Simulation summary

Compound	Space group	System	experiment	Method	Remark	Result
Y3Zn2Al3	No. 63	(010) facet, 10.5 Å thin film	-	DFT-PBEsol	-	vacuum work function 3.3 eV
MnNi2	No. 141	(001) facet, 5.4 Å thin film	-	hybrid DFT (HSE06)	-	magnetic moment 1.9 Bohr magnetons per atom
Ca2MnV2O8	No. 12	-	-	r2SCAN+rVV10	-	magnetic moment 0.4 Bohr magnetons per atom
eulytine (bismuth orthosilicate)	-	antimony-on-bismuth substitution, 1/8 substitution	undoped Bi4Si3O12 (I-43d): optical gap = 4.35 eV (single crystal, transmission cut-off wavelength)	hybrid DFT (HSE06)	-	calculated largest gap near EF 5.200 eV; calculated energy separation between the highest filled and lowest empty states 5.200 eV
germanium monophosphide	No. 160	two-dimensional (2D) nanosheet, thickness 1 layer	bulk GeP (C2/m): band gap = 0.9 eV	HSE06+D3(BJ)	-	calculated direct gap Eg,dir 2.953 eV
VAlO3	P21/m	(100) surface, 19.6 Å film	-	vdW-DF2	not the ground state	calculated band gap 0.3 eV
SrBi2O4	No. 12	cadmium-on-bismuth substitution (site 1 of 2), 1/8 substitution	-	rVV10	-	calculated largest gap near EF 1.579 eV; calculated energy separation between the highest filled and lowest empty states 0.373 eV
Co2CuSi2	P4/mbm	Sn substituting for Si, 1 in 12	-	hybrid DFT (HSE06)	-	DOS within ~0.4 eV of EF 0.220 states/eV per atom
Ho2Fe6BC3	No. 187	-	-	DFT (r2SCAN)	doubtful: it relaxed to a cell whose proportions differ from the given one's by over 8%	magnetic moment 1.2 Bohr magnetons per atom
Sc3Co2Pd	No. 123	(110) facet, 8.9 Å thin film	-	DFT-PBEsol	-	DOS within ~0.2 eV of EF 0.821 states/eV per atom; maximum atom-resolved spin moment 0.000 μ_B
YSi2	P6/mmm	Sc substituting for Y, 1 in 8	-	MS-B86bl	doubtful: it includes the strain energy of another functional's geometry	substitution energy 0.6 eV
ZrNiAuAl	No. 164	-	-	PET-MAD-S 1.6 (machine-learned potential)	-	cell volume per atom 16 Å3/atom
Hf2ZrAl	No. 123	silicon-on-aluminum substitution, 1/8 substitution	-	PET-MAD-S 1.6 (machine-learned potential)	-	substitution energy -0.4 eV
Ge5SSe3Te	No. 160	(11-20) facet, 5.9 Å thin film	-	HISS	-	calculated direct gap Eg,dir 1.482 eV
CaY2As2	P4/mbm	(100) surface, 3.9 Å film	-	DFT (r2SCAN)	-	surface energy 1.4 J/m^2
Ta2NbRu	Fm-3m	(110) surface, 6.8 Å film	-	hybrid DFT (HSE06)	-	DOS within ~0.2 eV of EF 0.695 states/eV per atom
WMoS4	No. 7	-	-	rev-vdW-DF2	doubtful	CBM effective mass 0.64 mₑ
MgYPd5AsP	No. 99	-	-	DFT (LDA)	doubtful: it includes the strain energy of another functional's geometry	formation enthalpy -0.8 eV/atom
hexagonal diamond Si	P63/mmc	W substituting for Si, 1 in 36	-	DFT (LDA)	doubtful: it includes the strain energy of another functional's geometry	substitution energy 4.2 eV
CsCl-type cobalt monoaluminide	-	cadmium-on-aluminum substitution, 1/16 substitution	-	DFT-PBEsol	-	substitution energy 2.5 eV
AuHgS	No. 12	(001) facet, 6.5 Å thin film	-	DFT (r2SCAN)	-	average nearest-neighbor distance 2.455 Å; film thickness measured between the outermost atomic centers 4.255 Å; smallest interatomic separation 2.338 Å
Hf4TiSSe9	No. 8	-	-	HSE06+D3	-	average interlayer spacing 6.285 Å
Pd5AuAl6	No. 10	(001) facet, 6.5 Å thin film	-	DFT (r2SCAN)	-	average nearest-neighbor distance 2.601 Å; film thickness measured between the outermost atomic centers 4.484 Å; smallest interatomic separation 2.534 Å
imiterite (Ag2HgS2)	No. 14	(010) facet, 3.9 Å thin film	-	HSE06+BSE	-	electron–hole binding energy of the lowest direct excitonic state 1.059 eV; first bright exciton energy EX 1.447 eV